Computed values

| Formula | Symmetry | Case | Method | Remark | Formation energy [eV atom⁻¹] | observed |
|---|---|---|---|---|---|---|
| C15 HfV2 | Fd-3m | - | TPSS | - | 0.0 | - |
| cubic strontium molybdate(IV) | - | - | PBEsol | - | -2.5 | formation enthalpy = -2.65 eV/atom (298 K) |
| Cd5SeTe4 | Imm2 | - | r2SCAN | - | -0.6 | - |
| CdLa2Se4 | I-42d, tetragonal | - | revPBE+D3(BJ) | doubtful: it includes the strain energy of another functional's geometry | -1.6 | - |
| 19H-silicon carbide | P3m1, trigonal | - | PBEsol | - | -0.3 | SiC (phase not stated): formation enthalpy = -65.3 kJ/mol (298 K, marked uncertain) |
| HfNb2C3 | C2/m | C2/m order with 44% unlike pairs | PBE | - | -0.8 | - |
| Sc3GaO6 | R3 | - | LDA | doubtful: it includes the strain energy of another functional's geometry | -3.4 | - |
| Ga4P3 | R-3m | - | LDA | - | -0.1 | - |
| Zn3Cs2N2O | P6/mmm, hexagonal | - | PBE | - | 0.0 | - |
| W2CuPt | Pmm2 | - | r2SCAN | - | 0.1 | - |
| VTi2WO8 | C222, orthorhombic | - | PBEsol | - | -2.6 | - |
| BaAlGa | P-6m2 | - | r2SCAN | - | -0.4 | - |
| InScSi2O7 | C2/c, monoclinic | - | r2SCAN+rVV10 | doubtful: it includes the strain energy of another functional's geometry | -3.1 | - |
| Cr2NaKSe4 | C2/m, monoclinic | spins ferromagnetic | vdW-DF-cx | - | -0.9 | - |
| TiHfSi2 | Cmmm, orthorhombic | - | PBEsol | - | -0.6 | - |
| AlGa3As2P2 | Cm, monoclinic | - | PBEsol | - | -0.4 | - |
| AlGa6As6Sb | Cm, monoclinic | - | PET-OMat-S (machine-learned potential) | - | -0.3 | - |
| Al2CoRh | P4/mmm, tetragonal | - | PBEsol | - | -0.8 | - |
| LiF | Fm-3m | - | r2SCAN | - | -3.2 | formation enthalpy = -616 kJ/mol (rock salt) |
| B2 GaRu | Pm-3m, cubic | - | MACE-MPA-0 (machine-learned potential) | - | -0.3 | formation enthalpy = -70.8 kJ/mol (give or take 0.024, by direct synthesis calorimetry) |
| Ni2AuPtSi2 | P3m1, trigonal | - | PBEsol | doubtful: it includes the strain energy of another functional's geometry | -0.3 | - |
| GeSc2Te4 | R3m, rhombohedral | - | optB88-vdW | - | -0.9 | - |
| Mg2Hf | Fd-3m, cubic | - | PBE | doubtful: it includes the strain energy of another functional's geometry | 0.2 | - |
| AuPtCs2F6 | Fm-3m, cubic | - | SevenNet-l3i5 (machine-learned potential) | - | -1.8 | - |